DFT-HSE06 gives Pd3FeZn2 (P4/mmm, tetragonal) (remark: doubtful: the run may have ended in a false, metastable or unconverged electronic or spin state) a lowest optical phonon frequency at Γ (imaginary shown as negative) of -154.2 cm^-1. HSE12s predicts that NbCu2Zn3 (P4/mmm, tetragonal) has a V/N of 14.1 Å3/atom. SevenNet-l3i5 (machine-learned potential) predicts that TiGeO4 (I-4m2) (-3.6% biaxial strain in the (110) plane, other dimensions held) (remark: without LO-TO splitting) has a highest optical phonon frequency at Γ of 770 cm^-1. DFT-HSE06 predicts that zinc molybdate (ZnMoO4) (I41/a, tetragonal) (at a pressure of 4 GPa) has a V/N of 10.9 Å3/atom. As measured, ZnMoO4 (P-1) at ambient pressure has a volume of 14.27 Å³/atom (diffraction). optPBE-vdW predicts that NaAuBaSe2 (P2/c) has a V/N of 30.6 Å3/atom. rVV10 predicts that BiSbTe2Br2 (Pm) has an orientationally averaged effective hole mass (harmonic average) of 0.726 m_0, a Hill-averaged shear modulus G_H of 13.77 GPa, a VRH Young's modulus of 35.17 GPa and an isotropic Poisson ratio (VRH) of 0.277. EAM (force field) gives Ti2PtAgAl2 (P-6m2, hexagonal) a K_0 of 97 GPa. DFT-PBEsol gives AgCdAlTe3 (Cm, monoclinic) a K_0 of 46 GPa. PBEsol+SOC predicts that ZrAuGa (F-43m, cubic) (remark: doubtful) has an orientationally averaged effective hole mass (harmonic average) of 0.225 m_0. DFT-r2SCAN gives InGaAlVAs4 (Pm, monoclinic) (+1.6% [100] uniaxial strain) a unit-cell edge length a of 7.141 Å, a unit-cell parameter b of 4.083 Å, a unit cell dimension c of 7.137 Å, a crystallographic density D_x of 4.756 g/cm3, an avg. NN distance r_NN of 2.487 Å and a shortest As nearest-neighbour distance of 2.447 Å. r2SCAN+D4 predicts that CuMg3Zn2 (Amm2, orthorhombic) (at the lattice parameters of AgMg3Zn2) has a N(E) within ~0.2 eV of E_F of 0.248 states/eV per atom. DFT (LDA) gives Pb4S2SeTe (R3m) (remark: doubtful: it includes the strain energy of another functional's geometry) a formation energy of -0.53 eV atom⁻¹.